Computed values

When MgTa2O6 [C2/m] is calculated with PBEsol (remark: doubtful), the mean electron mass is 1.47 m_e. When FePd6Cu [P4/mmm] is calculated with PBEsol, the elastic constant C44 is 99.64 GPa, the Poisson's ratio (Hill average) is 0.343, the longitudinal speed of sound in a polycrystal is 5.059 km/s, the transverse speed of sound in a polycrystal is 2.474 km/s and the elastic Debye temperature is 344.2 K. Measurements on C38H40Cl6N6O2S2 (P-1) find a = 8.365, b = 10.028, c = 14.09 Å (single crystal, 173 K, single-crystal X-ray diffraction, on the paper's own axes). We ran rVV10 on C38H40Cl6N6O2S2 [P-1] (at 2 GPa) and found that its lattice constant a is 7.831 Å, its lattice constant b is 9.307 Å, its lattice constant c is 13.56 Å, its density is 1.651 g/cm³, its mean distance to the nearest neighbour is 1.203 Å and its shortest distance from N to its first shell of neighbours is 1.166 Å. We ran LDA (VWN) on Ta2WGe2 [P4/mbm] (+1.5% biaxial strain in the (001) plane) and found that its density of states within about 0.2 eV of the Fermi level is 0.591 states/eV per atom. As measured, CdI2 (P63mc) has a smallest direct gap of 3.8 eV (at an unstated temperature, by optical reflectivity, on a single crystal). When 2H-CdI2 [P-3m1] is calculated with r2SCAN+rVV10, the calculated smallest direct gap is 3.083 eV. When HfFe4Al [F-43m] (magnetic configuration: parallel) is calculated with r2SCAN, the density of states within about 0.2 eV of the Fermi level is 0.779 states/eV per atom, the spin polarisation near the Fermi level is -25.35 % and the largest spin moment on one atom is 2.268 μB. We ran HSE06+BSE on C8H16N2O8S2 [P-1] and found that its binding energy of the lowest direct exciton is 2.908 eV. When Ba3RuSb2O6 [P-3m1] is calculated with LDA (remark: doubtful: it includes the strain energy of another functional's geometry), the energy of formation is -2.02 eV/atom.